Simulation summary

We ran hybrid DFT (HSE06) on a Cd-for-Ag substitution in orthorhombic Ag2GeS3 (Cmc2_1, #36) (with 25% cadmium) and found that its theoretical largest eigenvalue gap in the neighborhood of the Fermi level is 1.425 eV and its theoretical highest occupied to lowest unoccupied eigenvalue gap is 0.000 eV. When undoped Ag2GeS3 (Cmc21) is measured, the band gap is 2.04 eV (powder, UV-vis diffuse reflectance).